DFT results

Crystal; Symmetry; System; Theory; Remark; Average volume per atom [Å^3/atom]; expt.
β-tetrathiafulvalene (C₆H₄S₄); -; at p = 4.5 GPa; rVV10; doubtful: the cell isn't fully relaxed; 11.8; C6H4S4 (P-1) at ambient pressure: volume = 14.46 Å³/atom (100 K, diffraction)
C10H10Cl2N2Pd; C2/m; -; rVV10; -; 11.4; -
COSe; R3m, no. 160; at p = 1 GPa; HSE06+D3; -; 22.0; -
C3H5NS2; P-1; at 1.5 GPa; HSE06+D3; -; 10.3; C3H5NS2 (P-1) at ambient pressure: volume = 11.34 Å³/atom (120 K, diffraction)
BaBrCaP; R3̄m, no. 166; -; r2SCAN; -; 34.1; -
ZnCN2; R-3m; -; PET-OMAD-S (machine-learned potential); -; 10.5; ZnCN2 (I-42d): volume = 13.16 Å³/atom (293 K, diffraction)
ordered Sc₀.₅Al₁.₅BN₃; P3m1, no. 156; at p = 10 GPa; r2SCAN; -; 9.2; -
ordered Zr₀.₅Ti₀.₅S₂; P2/m, no. 10; -; MACE-MPA-0+D3(BJ) (machine-learned potential); -; 20.7; -
A15 PtV₃; Pm3̄n, no. 223; under uniaxial strain of -2% in the [111] direction; MEAM (force field); -; 14.0; unstrained PtV3 (Pm-3n): volume = 13.95 Å³/atom (diffraction)
CoY; Cmcm, no. 63; under uniaxial strain of -2% in the [100] direction; PET-OMAD-S (machine-learned potential); -; 19.1; -
Zr3PtNiCuAl3; P-6; -; HSE06; -; 16.7; -
AlHfS₂; R3̄m, no. 166; -; PBEsol; -; 19.8; -
W; I4/mmm; -; LDA; -; 15.7; W (Im-3m): volume = 15.85 Å³/atom (diffraction)
ordered RbAlSe₁.₅S₀.₅; P1, no. 1; -; PBEsol; -; 30.2; -
HfSi₂Ta₂; P4/mbm, no. 127; -; LAK; -; 16.6; -
Al₂Ca₄Cu₅Zn; Amm2, no. 38; -; PBEsol; -; 17.9; -
Ag7Sn; Fmmm; -; LDA; -; 16.7; -
Co₂FeTi₂; Immm, no. 71; -; PBEsol; -; 12.7; -
skippenite (Bi2Se2Te); R-3m; -; LDA; -; 29.0; volume = 29.43 Å³/atom (diffraction)
Pb₃SSe₂; P3̄m1, no. 164; biaxially strained by -0.75% in the (0001) plane; LDA; -; 26.0; -
MnFe3PdNi3; Imm2; -; PBEsol; -; 11.6; -
AgCNO; P1̄, no. 2; -; rev-vdW-DF2; -; 15.2; -
Au₄Ni₃; I4/mmm, no. 139; under uniaxial strain of -1.2% in the [100] direction; PBEsol; -; 14.2; -
HfO₄W; I4̄m2, no. 119; -; SevenNet-0 (machine-learned potential); doubtful: it relaxed to a cell whose proportions differ from the given one's by over 8%; 14.1; -